Simulation summary

Calculations on CaCu$_6$As$_2$ (P4/mmm) with DFT (r2SCAN) yield a volume of 15.3 Å³ per atom. With r2SCANh, we obtain for Mg$_2$BeCd$_3$Te$_6$ (P3m1) (-0.5% (0001) biaxial strain) a calculated smallest direct gap of 2.128 eV. Calculations on Sr$_2$GeO$_4$ (Fddd) with hybrid DFT (HSE06) yield a calculated band gap of 5.21 eV. With DFT (r2SCAN), we obtain for B2 AgSc a density of states within about 0.2 eV of the Fermi level of 0.709 states/eV per atom and a mean Fermi velocity of 5.266 10⁵ m/s. Calculations on Ba$_2$SrSn$_2$O$_7$ (I4/mmm) (under 10 GPa) with DFT-PBEsol yield a volume of 14.0 Å³ per atom. With DFT (r2SCAN), we obtain for HfTi$_7$O$_{16}$ (P1) a hole mass (harmonic mean over directions) of 1.588 m_e. With PET-OMAD-S (machine-learned potential), we obtain for Ni$_6$SiGe (P4/mmm) (P4/mmm ordered phase, 33% dissimilar pairs) a volume of 10.6 Å³ per atom. Calculations on Mo6Al7 (R-3m) (-1% uniaxial strain along [0001]) with DFT-PBEsol yield a volume of 14.6 Å³ per atom. Calculations on Al$_2$TeSe$_2$ (P1) with DFT-PBEsol (remark: doubtful) yield a hole mass (harmonic mean over directions) of 0.467 m_e. With DFT (r2SCAN), we obtain for AgCu$_2$GaS$_4$ (Pmn2$_1$) (uniaxial strain ∥ [001]: -2%) a lattice constant a of 7.658 Å, a lattice constant b of 6.455 Å, a lattice constant c of 6.192 Å, a density of 4.697 g/cm³, a mean distance to the nearest neighbour of 2.284 Å and a shortest distance from Ga to its first shell of neighbours of 2.278 Å. Calculations on Ta$_3$Ru$_2$ (R$\bar{3}$m) (using the Mo$_3$Ru$_2$ cell parameters) with DFT-PBEsol yield a density of states within about 0.2 eV of the Fermi level of 1.187 states/eV per atom. With DFT (r2SCAN), we obtain for Pd$_3$InSn$_2$ (P$\bar{6}$m2) a density of states within about 0.2 eV of the Fermi level of 0.452 states/eV per atom. With DFT (r2SCAN), we obtain for MoSi2-type Ti$_2$Pd (uniaxial strain ∥ [001]: +1.5%) a volume of 16.0 Å³ per atom. Experiment gives unstrained Ti2Pd (I4/mmm) a volume of 16.00 Å³/atom (diffraction). With DFT (r2SCAN), we obtain for Ca2ZnSn2 (C2/m) a formation energy of -0.62 eV per atom. With DFT-PBEsol, we obtain for Mg$_2$AgO$_6$Br (R3) a volume of 11.2 Å³ per atom. With PET-OMAD-S (machine-learned potential), we obtain for MgScPt$_4$Ga$_2$ (Amm2) a shear modulus (Hill average) of 42.21 GPa, a Young's modulus (Hill average) of 114.7 GPa, a Poisson's ratio (Hill average) of 0.358, a longitudinal speed of sound in a polycrystal of 3.850 km/s, a transverse speed of sound in a polycrystal of 1.810 km/s and an elastic Debye temperature of 241.0 K. With WC, we obtain for ScAuAg (P4/mmm) a calculated band gap of 0.00 eV. Calculations on ZrSi4C5 (P3m1) with PET-MAD-S 1.6 (machine-learned potential) yield a lowest optical phonon at the zone centre (negative if imaginary) of 59.14 cm⁻¹. With HISS, we obtain for CoSe$_2$ (C2/m) (under 3 GPa) a volume of 16.4 Å³ per atom. When CoSe2 (Pa-3) at ambient pressure is measured, the volume is 16.76 Å³/atom (diffraction). With PBEsol+D3, we obtain for MgCd2HgTe4 (P3m1) a hole mass (harmonic mean over directions) of 0.171 m_e. With PET-OMat-S (machine-learned potential), we obtain for Ga2CrTeO8 (Cmmm, no. 65) (remark: without LO-TO splitting) a highest zone-center phonon of 753 cm⁻¹. With hybrid DFT (HSE06), we obtain for CuInSn (F-43m) a calculated band gap of 0.00 eV. Calculations on HfZrSnSe$_6$ (R$\bar{3}$) (R$\bar{3}$ ordered phase, 0% dissimilar pairs) with MACE-MPA-0 (machine-learned potential) (remark: doubtful: it includes the strain energy of another functional's geometry) yield a formation energy of -0.98 eV per atom. With DFT (r2SCAN), we obtain for GaAsO$_4$ (C222$_1$) a bulk modulus of 19 GPa.